formula  symmetry  case  experiment  method  ΔE$_f$ [eV per atom]
chalcopyrite-type CuPN$_2$  -  -  -  r²SCAN+rVV10  -0.33
Sr$_5$Si$_2$N$_6$  C2/c, monoclinic  -  -  hybrid DFT (HSE06)  -1.03
LaCu$_4$AlH  Pm, monoclinic  NSP calculation  -  DFT (r2SCAN)  -0.27
Ti4SiN2  P63/mmc  -  -  DFT (r2SCAN)  -1.38
Pb$_{15}$CoS$_{48}$  Cm, monoclinic  -  -  r²SCAN+rVV10  -0.24
In$_7$TaSe$_{20}$  P1, triclinic  -  -  r²SCAN+rVV10  -0.43
K2In7Bi  P4mm  -  -  r²SCAN+rVV10  -0.23
chromium(II) orthosilicate  Fddd, orthorhombic  -  -  DFT (r2SCAN)  -2.35
LaNbSi  P4/nmm  -  -  DFT (r2SCAN)  -0.61
ZrNiGe  Pnma, orthorhombic  -  -  DFT (r2SCAN)  -0.82
Zn2BeO3  Cmc21  -  -  hybrid DFT (HSE06)  -1.96
Ni3Bi2Se2  C2/m  -  -  r²SCAN+rVV10  -0.25
delafossite silver aluminate  R-3m, rhombohedral  -  -  hybrid DFT (HSE06)  -2.03
CoNi12Ge3  P4/mmm  -  -  DFT (LDA)  -0.24
Li3LaAs2  P-3m1  -  -  r²SCANh  -1.22
SbO2(CH4N2)(CH5PO3N2)3(OH)  P1  -  -  HSE06+D3  -0.84
Au(SO$_3$)Cl  P-1, triclinic  -  -  r²SCAN+rVV10  -0.71
EuGe2-type CaSi2  P-3m1  -  CaSi2 (C12, R-3m): formation enthalpy = -151 kJ/mol, or -0.522 eV/atom (298 K)  rev-vdW-DF2  -0.41
RbCuThTe$_3$  Cmcm, orthorhombic  -  -  r²SCAN+rVV10  -1.16
Mg$_2$Si$_5$N$_8$  Cc, monoclinic  -  -  hybrid DFT (HSE06)  -1.17
MgGaF$_5$  P-1, triclinic  -  -  DFT (r2SCAN)  -3.26
alpha-hafnium  -  NSP calculation  -  DFT (r2SCAN)  0.00
Hf$_3$Tc$_2$Pt  P4/mmm, tetragonal  -  -  DFT (r2SCAN)  -0.81
Y$_2$Cu$_2$Ge$_3$  Cmcm, orthorhombic  -  -  r²SCAN+rVV10  -0.70
Pd$_7$WSe$_{16}$  R-3, rhombohedral  -  -  r²SCAN+rVV10  -0.28
Hf$_8$RuTe$_6$  Pmmn, orthorhombic  -  -  DFT (r2SCAN)  -0.75
LiNi$_2$Ru$_2$CuSi$_2$  P-4m2, tetragonal  -  -  DFT (r2SCAN)  -0.41
ZnZr$_8$N$_4$  I4/m, tetragonal  -  -  r²SCAN+rVV10  -1.30
Mg$_2$SnGeN$_4$  Pmn2$_1$, orthorhombic  -  -  r²SCAN+rVV10  -0.66
SrCu$_9$Ge$_4$  I4/mcm, tetragonal  -  -  DFT (r2SCAN)  -0.17
CaAgBi$_2$  I4/mmm, tetragonal  -  -  DFT (r2SCAN)  -0.42
hexagonal C40 titanium disilicide  -  -  TiSi2 (Fddd): formation enthalpy = -171 kJ/mol (solute-solvent drop calorimetry)  DFT (r2SCAN)  -0.51